K6Be4O(CO3)6 (R-3): calculated and measured properties

Volume: calculated: DFT-r2SCAN 14.12 Å³/atom | expt.: 14.10 Å³/atom (diffraction)